Simulation summary

compound  symmetry  measured  functional  result
BiCrAsO6  C2  -  r2SCAN+U  Pugh's ratio B/G 2.50; longitudinal acoustic velocity 5.98 km/s; shear wave velocity 3.05 km/s; Debye sound velocity vD 3.42 km/s; Debye temperature θD 447 K; amorphous limit of the lattice thermal conductivity 1.3 W m⁻¹ K⁻¹
triclinic FrNp2O6  P-1  -  r2SCAN shifted to the HSE06 gap  direct-transition absorption onset at α = 1 × 10⁴ cm⁻¹ 3.13 eV; computed excess of the optical onset over the energy gap 0.09 eV; direct-transition absorption onset at α = 10 × 10⁴ cm⁻¹ 4.83 eV; absorption coefficient at 589 nm from direct transitions 0.00 per μm; theoretical maximum power conversion efficiency of a 0.5 μm thick solar cell from direct absorption 3.3 %
L12 MnPt3  Pm-3m  volume = 14.83 Å³/atom (diffraction)  r2SCAN  volume per atom 15 Å³ per atom
triclinic C18H8N4Se2Te2  P-1  -  r2SCAN+rVV10  total solar absorptance of an opaque surface 78 %; daylight transmittance of a 10 nm film 87 %; width of the hyperbolic frequency range 0.73 eV; interband ε2 averaged over 800–2500 nm 2.2